Calculated properties

hexagonal TiBaSe3 (P6_3/mmc); PBEsol (remark: doubtful); D(E) averaged from about 0.2 eV below to about 0.2 eV above EF: 0.366 states/eV per atom
orthorhombic Pb2Hg2MgTe5 (Imm2); PBEsol; theoretical electronic band gap: 0.59 eV
monoclinic Ta4GaIn3O16 (C2); r²SCAN; conduction-band effective mass: 1.05 m_0
HfZr3O8 (P-4m2); PBEsol (remark: doubtful); hole effective mass mh* harmonically averaged over directions: 1.612 m_0
α-N (Pa-3), [001]–[110] shear strain: +1.5%; HSE06+D3(BJ); theoretical electronic band gap: 9.41 eV; vs expt.: N2 (Pa-3): optical gap = 8.5 eV (film, 6 K, VUV absorption)
Heusler AlFe2V, biaxially strained by +0.5% in the (001) plane; r²SCAN (remark: without LO-TO splitting); highest-frequency Γ mode without LO–TO splitting: 392 1/cm
trigonal Sn2Zr2S7Se (P3m1); vdW-DF3-opt2 (remark: doubtful: it includes the strain energy of another functional's geometry); E_form: -1.09 eV per atom
tetragonal C12H36Br2P4Tc (I-42m); HSE06; largest on-site spin moment: 0.864 μB
CaCdOS (P63mc); PBEsol; hole effective mass mh* harmonically averaged over directions: 0.499 m_0; isotropic shear modulus μ (Hill approximation): 29.26 GPa; VRH Young's modulus: 77.13 GPa; elastic modulus C11: 112.8 GPa; elastic modulus C12: 51.99 GPa
trigonal Pb3F4Br2 (P-3m1); MS2 (remark: doubtful: it includes the strain energy of another functional's geometry); E_form: -1.76 eV per atom
trigonal Nb3TiS8 (P-3m1), biaxially strained by -1% in the (0001) plane; optB88-vdW; D(E) averaged from about 0.4 eV below to about 0.4 eV above EF: 0.502 states/eV per atom
Ba2LiAg3In4 (P-4m2); r²SCAN; average volume per atom: 27.1 A^3/atom